Computed values

r2SCAN meta-GGA predicts that rhombohedral LiIn(CO$_3$)$_2$ (space group R$\bar{3}$) has an electron effective mass m* of 0.92 mₑ.

r2SCAN meta-GGA gives tetragonal Pd-Au-Zn compound Pd$_2$AuZn$_5$ (space group I4/mmm) a reflectivity at 450 nm of 51 %, a reflectivity at 550 nm of 70 %, a reflectivity at 633 nm of 85 % and a reflectivity at 650 nm of 86 %.

r2SCAN meta-GGA gives hexagonal Y-Cu compound Y$_7$Cu$_3$ (space group P6$_3$mc) (remark: metallic, and in good metals electrons carry most of the heat) a Pugh's ductility index (B/G) of 2.82, a v$_l$ of 3.92 km/s, a transverse elastic wave velocity v$_t$ of 1.92 km/s, an average elastic wave velocity v$_m$ of 2.16 km/s, a Debye temperature T$_D$ of 215 K and a κ$_L$,min of 0.48 W/mK.

Measurements on BaAl(BO3)F2 (P-62c) find an optical gap of 7.52 eV (UV absorption edge). GW (G0W0@r2SCAN) predicts that hexagonal BaAl(BO$_3$)F$_2$ (space group P6$_3$/m) has a computed minimum direct band gap of 10.16 eV, a quasiparticle residue at the top of the valence band of 0.81, a Z$_{CBM}$ of 0.87, a computed energy gap including spin-orbit interaction of 9.94 eV and a computed lowest direct energy gap with spin–orbit effects of 10.14 eV.

HSE06 hybrid DFT predicts that monoclinic lithium scandium uranium sulfide Li$_3$ScU$_2$S$_6$ (space group C2/m) has a computed minimum direct band gap of 0.42 eV.

r2SCAN meta-GGA gives tetragonal Sr-Al-Bi compound Sr$_5$Al$_2$Bi (space group I4/mcm) a B$_0$ of 26 GPa.

r2SCAN meta-GGA predicts that orthorhombic bismuth indium iridium oxide BiIn$_2$IrO$_8$ (space group Cmmm) has an abs(m$_{spin}$) on Ir (SOC) of 0.74 μ_B.

r2SCAN meta-GGA predicts that Ca8NiAg2 (space group C2/m) has a CIELAB lightness L* of 87, an a* (CIELAB colour) of -2, a CIELAB b* of 7 and a CIE 1976 a,b chroma of 7.

r2SCAN meta-GGA predicts that rhombohedral Sr-Pt-In compound Sr$_3$Pt$_7$In$_2$ (space group R$\bar{3}$m) has an average volume of strontium atoms by Bader partitioning of 17.7 Å^3, an average volume of platinum atoms by Bader partitioning of 22.7 Å^3 and an average volume of indium atoms by Bader partitioning of 16.7 Å^3.

r2SCAN meta-GGA predicts that orthorhombic zinc palladium platinum oxide ZnPdPt$_2$O$_6$ (space group Cmmm) has a stiffness coefficient c$_{11}$ of 352 GPa, a stiffness coefficient c$_{12}$ of 152 GPa, a stiffness coefficient c$_{13}$ of 127 GPa, a stiffness coefficient c$_{22}$ of 365 GPa, a stiffness coefficient c$_{23}$ of 153 GPa and a stiffness coefficient c$_{33}$ of 368 GPa.

r2SCAN meta-GGA gives cubic Sc-Cu-Zn compound ScCu$_4$Zn (space group F$\bar{4}$3m) a CIELAB lightness L* of 83, an a* (CIELAB colour) of -1, a CIELAB b* of 7 and a CIE 1976 a,b chroma of 7.

r2SCAN meta-GGA predicts that hexagonal Zr-Rh-Pt-Zn compound Zr$_3$RhPt$_2$Zn$_3$ (space group P$\bar{6}$2m) has an absorption cross section per particle volume (C$_{abs}$/V) for a small sphere immersed in water, 400 to 700 nm of 13 μm²/μm³ and an absorption cross section per particle volume (C$_{abs}$/V) for a small sphere immersed in water, 700 to 1350 nm of 6.8 μm²/μm³.

r2SCAN meta-GGA predicts that orthorhombic Cu$_2$ZnSiTe$_2$S$_2$ (space group Fmm2) has an effective electron mass in the a direction of 0.22 mₑ, an electron mass parallel to the b-axis of 0.36 mₑ and an electron effective mass along the c axis of 0.51 mₑ.

r2SCAN+rVV10 shifted to the HSE06 gap gives monoclinic Bi$_3$AsSe$_3$ (space group P2$_1$/m) a principal refractive index at 589 nm (17° from a) of 4.07, an index of refraction along b at a wavelength of 589 nm of 3.79 and a n(589 nm) at 13° from c of 4.17.

r2SCAN meta-GGA gives Cr2IrB2 (space group Immm) a maximum sphere-projected spin moment of 2.56 μ_B.

r2SCAN+rVV10 gives triclinic C$_{11}$H$_{23}$Cl$_2$NSi$_2$Ti (space group P$\bar{1}$) an electron density-of-states effective mass of 19 mₑ, an electron effective density of states (Nc) at 300 K of 2e+21 cm^-3, a ΔE to next CB of 0.00 eV, an effective mass of a hole (m*$_h$) of 41 mₑ, a hole DOS effective mass of 12 mₑ and a N$_v$ at 300 K of 1.1e+21 cm^-3.

r2SCAN meta-GGA predicts that hexagonal zirconium tin phosphide Zr$_5$Sn$_3$P (space group P6$_3$/mcm) has a worst-axis resistivity scaling figure of merit ρ$_0$ × λ of 34.2 ×10⁻¹⁶ Ω m².

r2SCAN + SOC predicts that NbV2Au2 (space group I4/mmm) has a MAE density of 2.35 MJ/m³ and a MCA energy of 0.60 meV per magnetic atom.

r2SCAN meta-GGA gives tetragonal Cr-Rh-Pt compound CrRhPt$_2$ (space group I4/mmm) a mean net atomic charge of Cr from Bader analysis of 1.12 e, a mean net atomic charge of Rh from Bader analysis of -0.08 e and a mean net atomic charge of Pt from Bader analysis of -0.52 e.

r2SCAN meta-GGA gives CsNaSeF6 (space group P312) a NN Se–F separation of 1.95 Å, a NN Na–F separation of 2.30 Å and a NN Cs–F separation of 3.00 Å.

r2SCAN meta-GGA predicts that tetragonal Ca-Sc-Au compound CaScAu$_2$ (space group P4/mmm) has a density of states at the Fermi level of 0.63 per eV per atom.

r2SCAN meta-GGA gives hexagonal tantalum indium carbide Ta$_3$InC$_2$ (space group P6$_3$/mmc) a volume per atom of 14.0 Å³ per atom.

r2SCAN+rVV10 gives MnNbTe4 (space group P2/m) a magnetic moment of 0.69 Bohr magnetons per atom.

r2SCAN meta-GGA predicts that tetragonal La-Pd-Bi compound La$_2$Pd$_9$Bi (space group P4/mmm) has a DOS(E$_F$) (with SOC) of 0.24 per eV per atom.